First-principles data

CuAgZnZrSe4 (C2)
functional: SG4
volume: 23.9 Å³/atom

tetragonal Ca$_2$SeTe (P4/mmm), As on the Se site (AsSe), 10% As
functional: r2SCAN+D3(BJ)-ATM
remark: doubtful: differences from other cells or methods may come from unequal k-meshes, smearings or other settings
largest spin moment on one atom: 0.547 μB

rhombohedral LaBaNO (R3m)
functional: HISS
theoretical band gap: 2.30 eV

orthorhombic RbI$_3$ (Pnma), (001) facet, 14.7 Å film
functional: HSE06
theoretical smallest direct gap: 2.940 eV

tetragonal Ga$_4$CoSc$_5$ (P4/mmm), (110) facet, 4.5 Å film
functional: r2SCAN
net moment: 0.04 μB/atom

Sc3Cu2Zn (P4/mmm), Pd substituting for Cu, 25% Pd
functional: r2SCAN
density of states within about 0.4 eV of the Fermi level: 0.695 states/eV per atom

cubic Pb$_6$YSr (Fm-3m)
functional: HSE06
remark: doubtful
energy of mixing from YPb3 and SrPb3 in the Pm-3m structure: 0.404 meV/atom

tetragonal HfMg$_2$O$_4$ (I4$_1$/amd), neutral antisite Mg on the Hf sublattice (MgHf), 28-atom cell
functional: LDA
net spin moment of the cell: 0.001 μB
largest spin moment on one atom: 0.000 μB

SrCa3SiGe (Pm)
functional: PET-OMat-S+D3(BJ) (machine-learned potential)
bulk modulus: 37 GPa

Cu2InSb (Pmc21)
functional: HSE06
energy of formation: 0.01 eV/atom

K2BC3N3 (Fdd2), (010) surface, 10.0 Å film
functional: r2SCAN
ionization energy: 3.88 eV

monoclinic Ta$_2$HfTe$_6$ (C2/m)
functional: HSE06+D3(BJ)
theoretical band gap: 0.00 eV

monoclinic AgLaSrSe$_3$ (P2$_1$/m)
functional: vdW-DF3-opt2
remark: doubtful: it includes the strain energy of another functional's geometry
energy of formation: -1.60 eV/atom

GeP (P-3m1), sheet, 2 layers
functional: TASK
theoretical smallest direct gap: 1.868 eV
measured: bulk GeP (C2/m): band gap 0.9 eV

tetragonal CuRh$_4$Fe$_3$ (P4/mmm), Ni on the Cu site (NiCu), 1 in 4
functional: PBEsol
lattice constant a: 4.180 Å
lattice constant c: 5.883 Å
mean distance from the doped site to its 8 nearest neighbours: 2.559 Å
change in volume per atom: -0.308 %

trigonal Al$_2$Cr$_3$WC$_2$ (P3m1), (11-20) facet, 4.3 Å film
functional: r2SCAN
density of states within about 0.2 eV of the Fermi level: 0.429 states/eV per atom
spin polarisation near the Fermi level: 45.94 %
largest spin moment on one atom: 2.762 μB